Computed values

Task: estimate the HSE06@PBE result for AlInN2 (space group P3m1, trigonal).
Answer: computed lowest direct bandgap 2.045 eV
Measurements on Al0.5In0.5N (alloy, wurtzite, P63mc) find an optical gap of 2.56 eV (film, sputtered on sapphire, degenerate n-type 10^20-10^21 cm-3, Burstein-Moss shifted).

Q: What does HSE06@PBE give for Si3As3N (space group P63/m, hexagonal)?
A: The computed lowest direct bandgap is 1.868 eV.

Q: What does LDA (VWN) give for ZnMgO2 (space group P3m1, trigonal)?
A: The computed lowest direct bandgap is 1.668 eV.
Measurements on ZnMgO2 (alloy, P63mc) find a band gap of 4.5 eV (film).

Q: What does GW (G0W0@PBE) give for orthorhombic TiBaO3?
A: The computed lowest direct bandgap is 4.085 eV.
As measured, TiBaO3 (P4mm) has a smallest direct gap of 3.05 eV (298 K, optical absorption).

Q: What does HSE06@PBE give for CaBaOSe (space group P4/mmm, tetragonal) (at 1.5 GPa)?
A: The computed lowest direct bandgap is 3.202 eV.

Task: estimate the B3LYP result for Pb2BiNbO6 (space group Pmm2).
Answer: computed lowest direct bandgap 3.062 eV

Task: estimate the rVV10 result for HfAl2PbO6 (space group I-42m, tetragonal).
Answer: computed lowest direct bandgap 3.263 eV

Task: estimate the PBE+D3(BJ) result for AlInAsP (space group Pmm2, orthorhombic).
Answer: computed lowest direct bandgap 1.026 eV

Task: estimate the PBE0@PBE result for B2Nb2SO7 (space group Cm, monoclinic) (-1% biaxial strain in the (010) plane).
Answer: computed lowest direct bandgap 3.212 eV

Task: estimate the HSE06@PBE result for willemite-II Si3N4 (space group I-43d, cubic) (-2% uniaxial strain along [111]).
Answer: computed lowest direct bandgap 5.565 eV
Measurements on unstrained Si3N4 (c (cubic), Fd-3m) find a band gap of 4.8 eV.

Q: What does PBE0@PBE give for a two-dimensional (2D) nanosheet of Ga5InTe6 (-2.4% biaxial strain in its plane)?
A: The computed lowest direct bandgap is 2.664 eV.

Q: What does WC give for Al3GaPAs3 (space group Cm, monoclinic)?
A: The computed lowest direct bandgap is 1.472 eV.